formula; space group; system; expt.; functional; remark; volume [Å³ per atom]
Y5C; R-3m; -; -; GGA-PBEsol; -; 26.7
CS2; P42/mnm; at 2 GPa; -; HSE06+D3; -; 23.4
LiAlO2; R3m; -; LiAlO2 (P41212): volume = 10.52 Å³/atom (diffraction); MACE-MPA-0 (machine-learned potential); -; 10.5
YZn2Al; Cmcm; -; -; GGA-PBEsol; -; 18.1
TaTiCo4Mo2; #115; -; -; r²SCAN; -; 13.0
SrGeTe2; P4/mmm; -; -; GGA-PBEsol; -; 31.4
In2AlGa2P4As; #8; +2.4% [100] uniaxial strain; -; HSE; -; 23.1
In6P4AsSb; #156; -2% biaxial strain parallel to (0001); -; rMS-RPBEl; -; 27.4
Ca3Mg3In2Ga; #189; -; -; SOGGA; -; 25.5
InAl5As3P3; #156; -; -; SevenNet-l3i5 (machine-learned potential); -; 22.9
HfTi3C2N2; Pmmm; -; -; GGA-PBEsol; -; 10.2
UAsSe; #129; -; volume = 22.11 Å³/atom (diffraction); N12; -; 21.1
Ca2RuCoSn4; #38; +1% biaxial strain parallel to (001); -; GGA-PBEsol; -; 21.4
Mg3Pb3Cu4In4; #8; Cm-type order, 38% pairs of dissimilar atoms; -; PET-OMAD-S (machine-learned potential); -; 21.1
Sn3P4; P-43m; at 2 GPa; -; GGA-PBEsol; -; 23.2
CdSc2O4; #111; -; -; GGA-PBEsol; -; 16.4
CoV3Ge2; #156; -; -; GGA-PBEsol; -; 12.7
YbMn2Ge2; #139; -; volume = 17.89 Å³/atom (diffraction); MS-B86bl; not the ground state; 16.8
Sr3V2O8; R-3m; +1% biaxial strain in the (10-10) plane; unstrained Sr3V2O8 (R-3m): volume = 14.10 Å³/atom (diffraction); GGA-PBEsol; -; 14.0
CsMg2Ca2As3; #47; -; -; PET-MAD-S 1.6 (machine-learned potential); -; 31.5
SrLi6F8; #148; -; -; PET-MAD-S 1.6 (machine-learned potential); -; 10.5
lacunar spinel Nb4GaS8; -; P = 8 GPa; Nb4GaS8 (F-43m) at ambient pressure: volume = 19.14 Å³/atom (293 K, diffraction); MACE-MPA-0 (machine-learned potential); -; 18.2
CsCuC2; #123; -; -; SevenNet-0 (machine-learned potential); -; 29.0
AlIn2GaP3Sb; #6; +1.6% biaxial strain parallel to (001); -; GGA-PBEsol; -; 25.4
Mn4RuGe; #65; -; -; GGA-PBEsol; doubtful; 11.9
MgRuIrSn; #216; -; -; M06-SX; -; 15.5
In3VO7; #160; -; -; HSE; -; 14.8
Au3Sn; #139; -; -; optB86b-vdW; -; 19.1
P8SeS5; C2/m; -; -; rev-vdW-DF2; -; 18.8
Sr2CuO2Cl2; #139; -; volume = 17.63 Å³/atom (diffraction); LDA; -; 16.5
RbFe2F5; #74; -; -; PBE+U; -; 16.7
Hf2ZrPd4Ge2Si2; #71; -; -; PET-OMat-S (machine-learned potential); -; 16.6